| crystal | space group | system | method | remark | result | experiment |
|---|---|---|---|---|---|---|
| ZnGa2SnN4 | I-42m | - | r²SCAN | without LO-TO splitting | highest zone-center phonon frequency 673 cm-1 | - |
| Ti3NbCN3 | Pmm2 | - | DFT-LDA | - | density of states within about 0.2 eV of the Fermi level 0.390 states/eV per atom | - |
| trigonal Al₃P₂As | #156 | - | PBEsol+SOC | doubtful: it includes the strain energy of another functional's geometry | formation energy -0.52 eV/atom | - |
| orthorhombic Ta₇Mo | #65 | - | TM | - | calculated band gap 0.00 eV | - |
| hexagonal silica (SiO₂) | #182 | +2.25% shear strain between [11-20] and [1-100] | HSE | - | calculated smallest direct gap 7.340 eV; energy relative to the unstrained cell 1.236 meV/atom; shear stress 1.124 GPa | unstrained SiO2 (P42/mnm): optical gap 8.75 eV (single crystal, 290 K, optical absorption threshold) |
| tetragonal HfZr₃Pd₂ | #99 | at 8 GPa | HSE | - | calculated band gap 0.00 eV | - |
| orthorhombic Sr₂Mg₃O₅ | #71 | +1.6% uniaxial strain along [001], other dimensions held | AK13 | - | mean electronic relative permittivity 3.201; long-wavelength refractive index (mean over directions) 1.789 | - |
| half-Heusler VCoSn | F-43m | - | TASK | - | hole mass (harmonic mean over directions) 1.408 m_e | - |
| V3IrRh2 | C2/m | - | r²SCAN | - | density of states within about 0.2 eV of the Fermi level 1.033 states/eV per atom | - |
| θ-Al2Cu | I4/mcm | - | PET-OMat-S (machine-learned potential) | - | formation energy -0.14 eV/atom | formation enthalpy -40.2 kJ/mol (θ) |
| monoclinic GeSiO₄ | #9 | - | HLE16 | - | mean electronic relative permittivity 2.179; long-wavelength refractive index (mean over directions) 1.476 | - |
| tetragonal CaCuSiGe₂ | #107 | - | PET-OMat-S (machine-learned potential) | - | volume 18.8 Å³/atom | - |
| monoclinic Hf₂ZrS₂Se₄ | #12 | - | HSE06+D3(BJ) | doubtful | mean electron effective mass 0.48 m_e | - |
| HgSiN2 | I-42d | on the lattice of CdSiN2 | HSE | - | calculated smallest direct gap 2.518 eV | - |
| ScY2AlN4 | P2/m | - | PET-OMAD-S (machine-learned potential) | - | lowest optical phonon at the zone centre (negative if imaginary) -42.37 cm⁻¹ | - |
| rhombohedral Cs₂Na₂HgAs₂ | #166 | - | PET-OMat-S+D3(BJ) (machine-learned potential) | without LO-TO splitting | highest zone-center phonon frequency 234 cm-1 | - |
| monoclinic Sr₂SiF₈ | #12 | +1% uniaxial strain along [001] | GGA-PBEsol | without LO-TO splitting | highest zone-center phonon frequency 792 cm-1 | - |
| Sr2PtZn | R3m | - | GGA-PBEsol | without LO-TO splitting | highest zone-center phonon frequency 194 cm-1 | - |
| triclinic Ra₃Sr₃S₂O₄ | #2 | - | r²SCAN+D3(BJ) | doubtful | hole mass (harmonic mean over directions) 1.026 m_e | - |
| tetragonal arsenic oxychloride (AsOCl) | #129 | - | HSE06+D3 | doubtful: two programs disagree under rev-vdW-DF2 | lattice constant c 7.871 Å | - |
| rhombohedral TlCuAgInCl₆ | #146 | - | r²SCAN | - | formation energy -1.03 eV/atom | - |
| K2Li2ZrTe4 | C222 | - | DFT-LDA | - | mean electron effective mass 0.88 m_e | - |
| monoclinic In₅PAs₂Sb₂ | #12 | - | vdW-DF-cx | - | density of states within about 0.2 eV of the Fermi level 0.519 states/eV per atom | - |
| BeZn2CdTe4 | P-42m | - | HSEsol | - | calculated smallest direct gap 2.175 eV | - |